PBEsol gives intermetallic Hf₄PtAg [P4/mmm] an elastic stiffness coefficient c33 of 165.7 GPa, an elastic stiffness coefficient c44 of 83.95 GPa, a Poisson's ratio (Voigt–Reuss–Hill average) of 0.315, a longitudinal wave velocity of the polycrystalline aggregate of 3.916 km s⁻¹, a v_t (polycrystal) of 2.034 km s⁻¹ and an elastic Debye temperature θ_D of 252.1 K. rVV10 predicts that Ge₂O₃ [R-3] has an elastic stiffness coefficient c33 of 31.05 GPa, an elastic stiffness coefficient c44 of 7.82 GPa, a highest Γ-point phonon frequency of the simulation cell of 645.3 cm⁻¹ and a Poisson's ratio (Voigt–Reuss–Hill average) of 0.272. PBEsol gives intermetallic TiAuAl [P-62m] an elastic stiffness coefficient c33 of 148.2 GPa, an elastic stiffness coefficient c44 of 75.88 GPa, a Poisson's ratio (Voigt–Reuss–Hill average) of 0.337, a longitudinal wave velocity of the polycrystalline aggregate of 4.779 km s⁻¹, a v_t (polycrystal) of 2.368 km s⁻¹ and an elastic Debye temperature θ_D of 312.2 K. PBEsol gives SrCaZn2Si2 [P-3m1] an elastic stiffness coefficient c33 of 63.80 GPa, an elastic stiffness coefficient c44 of 41.06 GPa, a Drude plasma energy ħω_p averaged over directions of 1.920 eV, an intraband plasma frequency ω_p (E ∥ ab) of 2.170 eV, a c-axis unscreened plasma energy of 1.284 eV and a directionally averaged resistivity–mean free path product of 58.88 10⁻¹⁶ Ω m². PBEsol predicts that the cesium potassium sodium arsenide CsKNaAs [P-3m1] has an elastic stiffness coefficient c33 of 11.60 GPa, an elastic stiffness coefficient c44 of 9.63 GPa, a Poisson's ratio (Voigt–Reuss–Hill average) of 0.231, a longitudinal wave velocity of the polycrystalline aggregate of 2.730 km s⁻¹, a v_t (polycrystal) of 1.614 km s⁻¹ and an elastic Debye temperature θ_D of 162.1 K. LDA gives Ge₃Si₂C [I-4m2] an elastic stiffness coefficient c33 of 175.6 GPa, an elastic stiffness coefficient c44 of 78.13 GPa, a Poisson's ratio (Voigt–Reuss–Hill average) of 0.227, an empirically estimated Vickers hardness of 9.819 GPa, a longitudinal wave velocity of the polycrystalline aggregate of 6.439 km s⁻¹ and a v_t (polycrystal) of 3.827 km s⁻¹. PBEsol predicts that intermetallic Rh₂NiIn₄ [I4/mmm] has an elastic stiffness coefficient c33 of 184.7 GPa, an elastic stiffness coefficient c44 of 69.56 GPa, a Poisson's ratio (Voigt–Reuss–Hill average) of 0.343, a longitudinal wave velocity of the polycrystalline aggregate of 4.523 km s⁻¹, a v_t (polycrystal) of 2.213 km s⁻¹ and an elastic Debye temperature θ_D of 283.5 K. PBEsol predicts that Zr2PdP3 [P-4m2] has an elastic stiffness coefficient c33 of 212.9 GPa, an elastic stiffness coefficient c44 of 21.20 GPa, a Poisson's ratio (Voigt–Reuss–Hill average) of 0.361, a longitudinal wave velocity of the polycrystalline aggregate of 5.763 km s⁻¹, a v_t (polycrystal) of 2.690 km s⁻¹ and an elastic Debye temperature θ_D of 352.4 K. PBEsol predicts that HgCd3ZnTe5 [R3m] has an elastic stiffness coefficient c33 of 73.24 GPa, an elastic stiffness coefficient c44 of 13.37 GPa, a Poisson's ratio (Voigt–Reuss–Hill average) of 0.340, a longitudinal wave velocity of the polycrystalline aggregate of 3.174 km s⁻¹, a v_t (polycrystal) of 1.562 km s⁻¹ and an elastic Debye temperature θ_D of 162.9 K. HSE06 gives the calcium palladium phosphide CaPd₂P₂ [P4/mmm] an elastic stiffness coefficient c33 of 231.9 GPa, an elastic stiffness coefficient c44 of 33.10 GPa, a Poisson's ratio (Voigt–Reuss–Hill average) of 0.320, a longitudinal wave velocity of the polycrystalline aggregate of 5.278 km s⁻¹, a v_t (polycrystal) of 2.717 km s⁻¹ and an elastic Debye temperature θ_D of 353.6 K. Experiment gives CaPd2P2 (I4/mmm) a Debye temperature of 278 K (single crystal, calorimetric, relaxation calorimetry). rVV10 predicts that ordered Zn₀.₂₅Cd₀.₇₅At₂ [P-3m1] has an elastic stiffness coefficient c33 of 27.63 GPa, an elastic stiffness coefficient c44 of 4.56 GPa, a highest Γ-point phonon frequency of the simulation cell of 118.4 cm⁻¹, a ΔH_mix relative to CdAt₂ (P-3m1) and ZnAt₂ (P-3m1) of 3.925 meV per atom and a Poisson's ratio (Voigt–Reuss–Hill average) of 0.338. PBEsol gives the rhodium zinc boride Rh₂ZnB₂ [I4/mmm] an elastic stiffness coefficient c33 of 327.3 GPa, an elastic stiffness coefficient c44 of 137.4 GPa, a Drude plasma energy ħω_p averaged over directions of 3.479 eV, an intraband plasma frequency ω_p (E ∥ ab) of 4.041 eV, a c-axis unscreened plasma energy of 1.907 eV and a directionally averaged resistivity–mean free path product of 19.91 10⁻¹⁶ Ω m². PBEsol gives Sc₂ZnGeN₄ [I-4] an elastic stiffness coefficient c33 of 190.8 GPa, an elastic stiffness coefficient c44 of 83.83 GPa, a Poisson's ratio (Voigt–Reuss–Hill average) of 0.351, a longitudinal wave velocity of the polycrystalline aggregate of 7.030 km s⁻¹, a v_t (polycrystal) of 3.368 km s⁻¹ and an elastic Debye temperature θ_D of 483.0 K. PBEsol gives intermetallic CaSc₂Pd₃ [P4/mmm] an elastic stiffness coefficient c33 of 132.3 GPa, an elastic stiffness coefficient c44 of 34.96 GPa, a Poisson's ratio (Voigt–Reuss–Hill average) of 0.348, a longitudinal wave velocity of the polycrystalline aggregate of 4.431 km s⁻¹, a v_t (polycrystal) of 2.138 km s⁻¹ and an elastic Debye temperature θ_D of 269.8 K. HSE06 predicts that intermetallic MoNi₅ [P-62m] has an elastic stiffness coefficient c33 of 427.1 GPa, an elastic stiffness coefficient c44 of 52.16 GPa, a Poisson's ratio (Voigt–Reuss–Hill average) of 0.361, a longitudinal wave velocity of the polycrystalline aggregate of 5.918 km s⁻¹, a v_t (polycrystal) of 2.761 km s⁻¹ and an elastic Debye temperature θ_D of 414.9 K. PBEsol predicts that Zr4SiC2P [P-6m2] has an elastic stiffness coefficient c33 of 307.8 GPa, an elastic stiffness coefficient c44 of 139.9 GPa, a Poisson's ratio (Voigt–Reuss–Hill average) of 0.234, a longitudinal wave velocity of the polycrystalline aggregate of 7.302 km s⁻¹, a v_t (polycrystal) of 4.301 km s⁻¹ and an elastic Debye temperature θ_D of 568.0 K.